First-principles data

When a neutral missing silicon atom (VSi) (site 2 of 2) in Na$_2$Si$_2$Se$_5$ (space group Cmcm) (36-atom host supercell) is calculated with HSE06 hybrid DFT, the calculated widest gap near the Fermi level is 1.103 eV and the calculated gap between filled and empty levels is 1.103 eV. We ran DFT (PBEsol) on rhombohedral germanium selenide (space group R3m) and found that its calculated widest gap near the Fermi level is 0.272 eV and its calculated gap between filled and empty levels is 0.272 eV. When GeSe (Pnma) is measured, the band gap is 1.0 eV (single crystal, optical absorption). When carbon substituting for nitrogen (CN) (site 1 of 2) in beta-silicon nitride (1 of 24 replaced) is calculated with HSE06+D4, the calculated widest gap near the Fermi level is 2.759 eV, the calculated gap between filled and empty levels is 2.417 eV, the net spin moment of the cell is 1 μB and the largest spin moment on one atom is 0.396 μB. When undoped Si3N4 (amorphous) is measured, the band gap is 5.0 eV (approximate value). We ran DFT-LDA on Cu2InAlO4 (space group P-3m1) and found that its calculated widest gap near the Fermi level is 0.767 eV and its calculated gap between filled and empty levels is 0.767 eV. We ran DFT (PBE) on scandium substituting for aluminum (ScAl) (site 1 of 3) in ordered Ga$_{0.5}$Al$_{0.5}$N (space group P3m1) (1 of 12 replaced) and found that its calculated widest gap near the Fermi level is 2.504 eV and its calculated gap between filled and empty levels is 2.504 eV. When a neutral tellurium antisite on the selenium site (TeSe) (site 1 of 5) in ordered W$_{0.5}$Mo$_{0.5}$Se$_{1.25}$Te$_{0.75}$ (space group Cm) (24-atom host supercell) is calculated with DFT-LDA, the calculated widest gap near the Fermi level is 0.727 eV and the calculated gap between filled and empty levels is 0.727 eV. When a neutral missing copper atom (VCu) (site 1 of 3) in ordered Cu$_3$Ta$_{0.5}$Nb$_{0.5}$Te$_4$ (space group P$\bar{4}$2m) (32-atom host supercell) is calculated with DFT (PBEsol), the calculated widest gap near the Fermi level is 0.822 eV and the calculated gap between filled and empty levels is 0.000 eV. We ran PBE0@PBE on LaYAl2O6 (space group Imm2) and found that its calculated widest gap near the Fermi level is 6.723 eV and its calculated gap between filled and empty levels is 6.723 eV. When a neutral missing tin atom (VSn) (site 2 of 2) in ordered Ge$_{0.5}$Sn$_{1.5}$SiN$_4$ (space group C2) (28-atom host supercell) is calculated with HSE06 hybrid DFT (remark: doubtful), the calculated widest gap near the Fermi level is 0.822 eV. When Sb substituting for S in a sheet of MoS2 (7.14% Sb) is calculated with DFT-LDA, the calculated widest gap near the Fermi level is 1.565 eV and the calculated gap between filled and empty levels is 0.000 eV. When germanium substituting for phosphorus (GeP) in gallium phosphide (space group R$\bar{3}$m) (1-in-14 doping, with +0.75% equibiaxial strain parallel to (0001)) is calculated with DFT (PBEsol), the calculated widest gap near the Fermi level is 0.593 eV and the calculated gap between filled and empty levels is 0.000 eV. In the lab, undoped GaP (zinc blende, F-43m) shows a band gap of 2.26 eV (indirect). When a neutral missing silicon atom (VSi) in ordered Sn$_{0.5}$Si$_{0.5}$S$_2$ (space group P$\bar{4}$m2) (24-atom host supercell) is calculated with rVV10 (remark: doubtful: the moment doesn't fit the electron count, so bands are partly filled on this k-mesh), the calculated widest gap near the Fermi level is 0.279 eV and the calculated gap between filled and empty levels is 0.000 eV.